Simulation summary

ordered ZrS1.25Se0.5Te0.25 (No. 156)
functional: r²SCAN+D3(BJ)
volume: 24 Å³ per atom

Nb2Co3Cu (No. 166), ε_biax = -1% in the (10-10) plane
functional: SevenNet-0 (machine-learned potential)
volume: 13 Å³ per atom

Co (Fm-3m), -2% uniaxial strain along [001]
functional: GGA-PBEsol
volume: 10 Å³ per atom
measured: unstrained Co (Fm-3m): volume = 11.17 Å³/atom (diffraction)

ZrPt5Co2 (No. 139), non-spin-polarized
functional: HSE
volume: 15 Å³ per atom

Ga5N2P2As (No. 44), under uniaxial strain of -2% in the [010] direction
functional: r²SCAN
volume: 16 Å³ per atom

BaAg2PbSi (I4mm)
functional: LDA
volume: 23 Å³ per atom

SrPdAs2O6 (No. 160)
functional: LDA
volume: 16 Å³ per atom

BaCrO4 (I41/a), at 10 GPa
functional: r²SCAN
volume: 14 Å³ per atom
measured: BaCrO4 (Pnma) at ambient pressure: volume = 15.38 Å³/atom (diffraction)